| crystal | space group | functional | volume [Å³/atom] | measured |
|---|---|---|---|---|
| barium tantalum oxide (Ba8Ta16O31) | I4/mmm, no. 139 | r2SCAN | 13.7 | - |
| calcium scandium aluminum oxide (CaScAl3O7) | P21/c, no. 14 | HSE06 | 12.5 | - |
| scheelite-type zirconium germanate | - | HSE06 | 10.4 | volume 10.41 Å³/atom (diffraction) |
| YCaSbTe | P4/mmm, no. 123 | r2SCAN | 31.0 | - |
| Zr4Mn3Fe3Co2 | Amm2 | r2SCAN | 15.3 | - |
| AlB2-type Zn2Sc | - | r2SCAN | 17.1 | - |
| Al2Zn15Mg14Si29P60 | I-4, no. 82 | LAK | 20.2 | - |
| LiLaGeS3 | Pnma | r2SCAN+rVV10 | 21.0 | - |
| intermetallic Rh2GaAl | Fm-3m, no. 225 | r2SCAN | 13.3 | - |
| Mo2Sc2MgBa5O15 | Immm, no. 71 | HSE06 | 13.6 | - |
| hafnium molybdenum cobalt silicide (HfMoCo2Si2) | Cmc21, no. 36 | r2SCAN+rVV10 | 12.8 | - |
| Pt5Li14B10C10 | R-3m, no. 166 | r2SCAN+D4 | 9.1 | - |
| barium hexafluorostannate | R-3, no. 148 | rev-vdW-DF2 | 14.8 | - |
| iron chromium oxide (Fe2Cr3O12) | P-1, no. 2 | r2SCAN+U+rVV10 | 13.1 | - |
| zirconium nickel ruthenium arsenide (Zr7Ni8RuAs8) | Pm, no. 6 | r2SCAN | 15.1 | - |
| Na2SrMgP2O8 | C2/c, no. 15 | r2SCAN | 11.6 | Na2SrMgP2O8 (P21/c): volume 11.61 Å³/atom (diffraction) |
| Zn8Mg63GeN48 | Cm, no. 8 | r2SCAN | 12.4 | - |
| Ti13C12Bi | P3m1, no. 156 | r2SCAN | 11.0 | - |
| gallium fluoride (Ga3F8) | C2/c, no. 15 | PBE0 | 12.6 | - |
| protactinium nickel phosphide (Pa2Ni9P) | Pmmm, no. 47 | r2SCAN | 13.0 | - |
| Zr2SiPSe2 | P-4m2, no. 115 | r2SCAN | 20.2 | - |
| barium lanthanum sulfide (BaLaS2) | R-3m, no. 166 | r2SCAN | 28.7 | - |
| copper magnesium aluminum telluride (CuMg2AlTe4) | I-42m, no. 121 | r2SCAN+rVV10 | 30.1 | - |
| rubidium aluminum telluride (RbAlTe2) | I4/mcm, no. 140 | r2SCAN | 34.9 | - |